Calculated properties

## monoclinic BiInSe3 (P21/m), isolated sheet, layer count 2
PBE0@PBE results
ionization potential (IP): 6.20 eV

## tetragonal SnO, isolated sheet, number of layers: 1
DFT (LDA) results
calculated band-gap energy: 2.91 eV
experimental value: SnO (P4/nmm): optical gap = 4.2 eV (nanostructure, 1 layer, electron energy-loss onset)

## AlAs (1 1 0) surface, 10.1 Å slab
RPBE results
electron affinity χ: 4.26 eV
experimental value: AlAs (F-43m): electron affinity = 3.5 eV (approximate value)

## delafossite AgAlO2 (11-20) surface (R-3m), 8.7 Å slab
HSE06@PBE results
electron affinity χ: 3.67 eV